[PBE] L21 CuNi2Sn, +2.4% [111] uniaxial strain, lateral dimensions fixed: density of states N(E) averaged over approximately E_F ± 0.2 eV = 0.579 states/eV per atom, mean magnitude of the group velocity on the Fermi surface = 5.886 10⁵ m/s, E(ε) − E(0) = 5.613 meV atom⁻¹, axial stress under uniaxial loading (tensile positive) = 5.470 GPa
[LAK] MnP-type AsFe: highest spin moment of any atom = 2.130 μ_B [measured: ordered moment = 0.5 μB (MnP type, for Fe, double-helical spin order)]
[PBE] CaF2 (Fm-3m, cubic), +1.5% [110] uniaxial strain, lateral dimensions fixed: calculated band-gap energy = 6.99 eV [measured: unstrained CaF2 (Fm-3m): band gap = 12.2 eV]
[PBE0@PBE] O2PbSeZr (P4mm, tetragonal), (100) plane strained biaxially by -2%: calculated minimum vertical band gap = 3.946 eV
[PET-OMat-S (machine-learned potential)] AlCoCuTi (P4mm, tetragonal), (001) plane strained biaxially by -0.8%: E(ε) − E(0) = 0.701 meV atom⁻¹, avg. in-plane stress (+ = tension) = -1.101 GPa
[LDA] Li2O6TiW (P4/mmm, tetragonal) (remark: doubtful: it includes the strain energy of another functional's geometry): formation energy per atom = -2.65 eV per atom
[LDA] SbSe4V (P-6m2, hexagonal), moments aligned ferromagnetically: density of states N(E) averaged over approximately E_F ± 0.4 eV = 0.620 states/eV per atom, electron spin polarization in an energy window around E_F = -12.22 %, highest spin moment of any atom = 0.585 μ_B
[PBEsol] BaS3Ti (P4mm, tetragonal): formation energy per atom = -1.69 eV per atom
[PBEsol] FH2La (P4/mmm, tetragonal): V/N = 24.4 A^3/atom
[PBE+D3(BJ)] In4SSeTe2 (P3m1, trigonal), (0001) plane strained biaxially by -2%: E(ε) − E(0) = 5.251 meV atom⁻¹, avg. in-plane stress (+ = tension) = -1.397 GPa
[r2SCAN] NbWTe4, sheet (remark: doubtful: it includes the strain energy of another functional's geometry): formation energy per atom = -0.26 eV per atom
[SCAN] Ti (Fm-3m): V/N = 17.3 A^3/atom [measured: Ti (P63/mmc): volume = 17.64 Å³/atom (diffraction)]